DFT results

We ran r2SCAN meta-GGA on SrLu2O4 [Pnma] and found that its electron polaron coupling constant α is 2.45, its binding energy of the electron polaron is 163 meV, its electron polaron effective mass is 1.2 mₑ and its average longitudinal optical (LO) phonon energy is 65 meV. We ran r²SCAN+rVV10 on monoclinic ordered BaTe0.2S0.8 [C2/m, No. 12] and found that its F_vib including zero-point energy at 50 K is 21 meV/atom, its F_vib including zero-point energy at 100 K is 15 meV/atom, its F_vib including zero-point energy at 200 K is -11 meV/atom, its F_vib including zero-point energy at 298 K is -48 meV/atom, its F_vib including zero-point energy at 600 K is -207 meV/atom and its F_vib including zero-point energy at 1000 K is -478 meV/atom. We ran HSE06 + SOC on electron transport in rhombohedral ordered Cd0.8Zn0.2Se [R3m, No. 160] and found that its S at carrier concentration 1e+18 cm⁻³ and T = 600 K is -312 uV/K, its S at carrier concentration 1e+19 cm⁻³ and T = 600 K is -138 uV/K and its S at carrier concentration 1e+20 cm⁻³ and T = 600 K is -41 uV/K. We ran HSE06 + SOC on SrSnS2 [Cm] and found that its undoped electrical conductivity over relaxation time at 600 K is 0.0017 ×10¹⁸ per Ω m s and its undoped electrical conductivity over relaxation time at 900 K is 0.041 ×10¹⁸ per Ω m s. When electron transport in monoclinic RuPS [P2_1/c, No. 14] is calculated with HSE06 + SOC, the S at carrier concentration 1e+18 cm⁻³ and T = 600 K is -684 uV/K, the S at carrier concentration 1e+19 cm⁻³ and T = 600 K is -487 uV/K, the S at carrier concentration 1e+20 cm⁻³ and T = 600 K is -294 uV/K and the S at carrier concentration 1e+21 cm⁻³ and T = 600 K is -131 uV/K. When holes in In6TeO12 [R-3] is calculated with r²SCAN + SOC (remark: The holes are so heavy that they may hop rather than move in bands, which the calculation assumes), the S at carrier concentration 1e+18 cm⁻³ and T = 300 K is 809 uV/K, the S at carrier concentration 1e+19 cm⁻³ and T = 300 K is 610 uV/K, the S at carrier concentration 1e+20 cm⁻³ and T = 300 K is 412 uV/K and the S at carrier concentration 1e+21 cm⁻³ and T = 300 K is 216 uV/K. When holes in Mg4HgS5 [R3m] is calculated with HSE06 + SOC, the S at carrier concentration 1e+18 cm⁻³ and T = 900 K is 651 uV/K, the S at carrier concentration 1e+19 cm⁻³ and T = 900 K is 452 uV/K, the S at carrier concentration 1e+20 cm⁻³ and T = 900 K is 254 uV/K and the S at carrier concentration 1e+21 cm⁻³ and T = 900 K is 68 uV/K. We ran r2SCAN meta-GGA on orthorhombic potassium pentazolate [Pnma, No. 62] and found that its root-mean-square displacement of potassium atoms along a at 298 K is 0.174 Å, its b-axis RMS displacement of K at 298 K is 0.151 Å, its rms displacement of K along c at 298 K is 0.172 Å, its root-mean-square displacement of nitrogen atoms along a at 298 K is 0.198 Å, its b-axis RMS displacement of N at 298 K is 0.171 Å and its rms displacement of N along c at 298 K is 0.194 Å. When copper oxyselenite-II is calculated with r2SCAN meta-GGA, the square root of the per-axis mean-square displacement (MSD) of Cu at 0 K is 0.042 Å, the square root of the per-axis mean-square displacement (MSD) of Se at 0 K is 0.039 Å and the square root of the per-axis mean-square displacement (MSD) of O at 0 K is 0.059 Å. When SrRuOsO6 [P312] (at 600 K) is calculated with r2SCAN meta-GGA, the phonon thermal conductivity is 2.7 W m-1 K-1, the monoisotopic lattice thermal conductivity is 2.7 W m-1 K-1, the lattice contribution to the thermal conductivity with 100 nm grains is 2.2 W m-1 K-1, the lattice thermal diffusivity α_L is 0.96 mm²/s, the ρc_v is 2.77 MJ/(m³ K) and the specific-heat-weighted anharmonic phonon linewidth in percent of frequency is 3.1. We ran r2SCAN meta-GGA on tetragonal Mo2PrTlO8 [P4/nnc, No. 126] and found that its square root of the per-axis mean-square displacement (MSD) of Tl at 298 K is 0.171 Å, its square root of the per-axis mean-square displacement (MSD) of Pr at 298 K is 0.081 Å, its square root of the per-axis mean-square displacement (MSD) of Mo at 298 K is 0.086 Å and its square root of the per-axis mean-square displacement (MSD) of O at 298 K is 0.115 Å. When monoclinic alumina [C2/m, No. 12] (for T = 300 K) is calculated with r2SCAN meta-GGA, the median mean free path of heat carriers is 39 nm, the thermal-conductivity-weighted median phonon group velocity is 4.9 km/s and the median τ of heat-carrying phonons is 6.9 ps. When orthorhombic europium(II) hydride [Pnma, No. 62] is calculated with r2SCAN meta-GGA, the mean atomic volume is 13 A^3/atom. Measurements on it find a volume of 14.20 Å³/atom (diffraction). When trigonal Ca2SrP2 [P-3m1, No. 164] is calculated with r²SCAN+rVV10, the square root of the per-axis mean-square displacement (MSD) of Sr at 298 K is 0.108 Å, the square root of the per-axis mean-square displacement (MSD) of Ca at 298 K is 0.104 Å and the square root of the per-axis mean-square displacement (MSD) of P at 298 K is 0.100 Å. When orthorhombic VCaO3 is calculated with r²SCAN+U, the square root of the per-axis mean-square displacement (MSD) of Ca at 0 K is 0.049 Å, the square root of the per-axis mean-square displacement (MSD) of V at 0 K is 0.037 Å and the square root of the per-axis mean-square displacement (MSD) of O at 0 K is 0.056 Å. We ran HSE06 + SOC on holes in Mg(IO3)2 [P21] (remark: The holes are so heavy that they may hop rather than move in bands, which the calculation assumes) and found that its S at carrier concentration 1e+18 cm⁻³ and T = 300 K is 733 uV/K, its S at carrier concentration 1e+19 cm⁻³ and T = 300 K is 535 uV/K, its S at carrier concentration 1e+20 cm⁻³ and T = 300 K is 338 uV/K and its S at carrier concentration 1e+21 cm⁻³ and T = 300 K is 153 uV/K. We ran r²SCAN+rVV10 on orthorhombic LiNaTe [Pnma, No. 62] and found that its root-mean-square displacement of sodium atoms along a at 298 K is 0.149 Å, its b-axis RMS displacement of Na at 298 K is 0.152 Å, its rms displacement of Na along c at 298 K is 0.158 Å, its root-mean-square displacement of lithium atoms along a at 298 K is 0.154 Å, its b-axis RMS displacement of Li at 298 K is 0.141 Å and its rms displacement of Li along c at 298 K is 0.142 Å. When rhombohedral Mn3MgO7 [R-3, No. 148] is calculated with r²SCAN+U and HSE06, the frequency of the strongest IR mode is 452 1/cm, the maximum IR mode intensity is 4686 km/mol, the combined IR intensity of all vibrational modes is 10323 km/mol and the maximum polar-mode LO frequency ω_LO is 748 1/cm. We ran HSE06 hybrid DFT on tetragonal CuAgBa2Te2F2 [P-4m2, No. 115] and found that its high-frequency dielectric constant ε_∞ is 5.55, its refraction index is 2.36, its optical anisotropy Δn is 0.351, its reflectance R (hν < E_g) is 0.163 and its electronic polarizability is 27.8 Å³ per formula unit. When monoclinic PtPdF6 [P2_1/c, No. 14] is calculated with r2SCAN meta-GGA, the square root of the per-axis mean-square displacement (MSD) of Pd at 0 K is 0.037 Å, the square root of the per-axis mean-square displacement (MSD) of Pt at 0 K is 0.030 Å and the square root of the per-axis mean-square displacement (MSD) of F at 0 K is 0.064 Å. When tetragonal PdBa4P2 [I-42d, No. 122] (for T = 600 K) is calculated with r²SCAN+rVV10, the third-order force as a percentage of the second-order force for classical thermal displacements is 28, the four-phonon percentage of the total scattering rate of heat-carrying phonons is 16 and the 100 × κ_C/(κ_P + κ_C) is 27. We ran HSE06 hybrid DFT on the Nb 3d5/2 core level of Ca2CrNbO6 [P21/c] and found that its binding energy relative to the valence band maximum is 203.72 eV. When holes in MgGa2TiO6 [R3] is calculated with HSE06 + SOC, the S at carrier concentration 1e+18 cm⁻³ and T = 300 K is 710 uV/K, the S at carrier concentration 1e+19 cm⁻³ and T = 300 K is 512 uV/K, the S at carrier concentration 1e+20 cm⁻³ and T = 300 K is 323 uV/K and the S at carrier concentration 1e+21 cm⁻³ and T = 300 K is 173 uV/K. We ran r2SCAN meta-GGA on delafossite AgLuO2 and found that its average second-order on-site IFC of Ag atoms is 128 N/m, its average second-order on-site IFC of Lu atoms is 232 N/m and its average second-order on-site IFC of O atoms is 185 N/m. When LiMnAs [P4/nmm] (at 300 K) is calculated with r2SCAN meta-GGA, the median mean free path of heat carriers is 43 nm, the thermal-conductivity-weighted median phonon group velocity is 2.6 km/s and the median τ of heat-carrying phonons is 17 ps. When BaPtO3 [P63mc] is calculated with r2SCAN meta-GGA (remark: signs depend on the cell's orientation), the electronic contribution to the electro-optic coefficient r33 is 0.35 pm/V, the electronic contribution to the electro-optic coefficient r13 is 0.40 pm/V and the electronic contribution to the electro-optic coefficient r51 is 0.25 pm/V. We ran HSE06 + SOC on electron transport in melilite-type strontium zinc silicate and found that its S at carrier concentration 1e+18 cm⁻³ and T = 600 K is -478 uV/K, its S at carrier concentration 1e+19 cm⁻³ and T = 600 K is -283 uV/K and its S at carrier concentration 1e+20 cm⁻³ and T = 600 K is -114 uV/K. We ran r²SCAN+rVV10 on Cs3SbS4 [Pnma] and found that its root-mean-square displacement of sulfur atoms along a at 298 K is 0.161 Å, its b-axis RMS displacement of S at 298 K is 0.177 Å and its rms displacement of S along c at 298 K is 0.166 Å. We ran r²SCAN+rVV10 on TlYTe2 [R-3m] (at 300 K) and found that its frequency at which the normalised accumulated lattice thermal conductivity reaches 50% is 28 1/cm and its frequency at which the normalised accumulated lattice thermal conductivity reaches 90% is 144 1/cm. We ran r2SCAN meta-GGA on post-perovskite calcium stannate and found that its nearest-neighbour bond length d(Sn–O) is 2.05 Å and its nearest-neighbour bond length d(Ca–O) is 2.31 Å. We ran r²SCAN + SOC on orthorhombic Ti2HfN4 [Cmcm, No. 63] (remark: The undoped crystal's own electrons and holes change the coefficient by 10 μV/K or more up to 10²¹ per cm³ at 300 K, up to 10²¹ at 600 K and up to 10²¹ at 900 K, and the second set's often at heavier doping and lower temperature too. Those values hang on the overlap, and on giving electrons and holes the same relaxation time. r2SCAN can close a real gap. HSE06 gives these bands no gap) and found that its n_i(300 K) is 3.6e+20 cm⁻³, its n_i(600 K) is 3.9e+20 cm⁻³ and its n_i(900 K) is 4.5e+20 cm⁻³. When SrRuO3 [C2/c] is calculated with r2SCAN meta-GGA (remark: has imaginary modes; without LO-TO splitting), the highest Γ-point phonon frequency is 679 1/cm.